Computed values

| crystal | symmetry | system | theory | remark | result | observed |
|---|---|---|---|---|---|---|
| AlB2-type magnesium diboride | - | - | PBE0 | without LO-TO splitting | highest phonon wavenumber at q = 0 (without LO–TO splitting) 744 cm^-1 | - |
| ZrSiS | P4/nmm | - | SCAN | without LO-TO splitting | highest phonon wavenumber at q = 0 (without LO–TO splitting) 346 cm^-1 | highest zone-centre phonon = 347 cm⁻¹ (tetragonal PbFCl-type, single crystal, 300 K, Raman spectroscopy) |
| alpha-potassium lutetium tungstate | - | - | r2SCAN, corrected for spin-orbit coupling | - | E_f -2.75 eV/atom | - |
| Y₂Mo₄O₁₅ | P2₁/c | - | HSE06 hybrid DFT | - | volume 16.2 A^3/atom | volume = 15.79 Å³/atom (293 K, diffraction) |
| silver dimolybdate | P1̄ | - | r2SCANh | - | static dielectric constant 15.7 | static permittivity = 13.3 (ceramic, microwave, sintered at 460 C) |
| Mo₅Ge₃ | P6₃/mcm | - | DFT (PBE) | - | E_f -0.01 eV/atom | - |
| ilmenite sodium bismuthate | R3̄ | structure from r2SCAN relaxation | G0W0 from r2SCAN, plus r2SCAN's shift by spin-orbit coupling | - | calculated Eg 3.05 eV | band gap = 2.6 eV |
| cubic scandium oxide | - | - | PBE+D3 | - | E_f -3.63 eV/atom | formation enthalpy = -1906.7 kJ/mol, or -3.9523 eV/atom (298 K) |
| perovskite potassium magnesium fluoride | Pm3̄m | geometry optimized at the r²SCAN-D4 level | r2SCAN meta-GGA | - | ε∞ 2.03 | electronic permittivity = 1.85 (single crystal, infrared reflectivity at room temperature) |
| CePt | Cmcm | - | PBE+D3 | - | net magnetic moment μ 0.24 Bohr magnetons per atom | - |
| sodium trititanate | P2₁/m | - | vdW-DF-cx | without LO-TO splitting | highest phonon wavenumber at q = 0 (without LO–TO splitting) 888 cm^-1 | - |
| CsCuS₆ | P1̄ | - | AM05 | it relaxed far from the starting structure | volume 37.7 A^3/atom | volume = 25.24 Å³/atom (diffraction) |
| half-Heusler ZrNiSn | F-43m | - | vdW-DF2 | - | lattice parameter a 6.292 angstrom | a = 6.115 Å (powder X-ray diffraction) |
| Mo2N | I41/amd | - | r2SCAN+rVV10 | - | E_coh 5.97 eV/atom | - |
| K₃Nb₂AsSe₁₁ | Cc | - | B3LYP | it relaxed far from the starting structure | E_f -0.85 eV/atom | - |
| TlTaS₃ | Pnma | - | PBE0 | - | calculated minimum direct energy gap 1.91 eV | band gap = 0.78 eV (chain structure of edge-sharing double octahedra, powder, optical measurement) |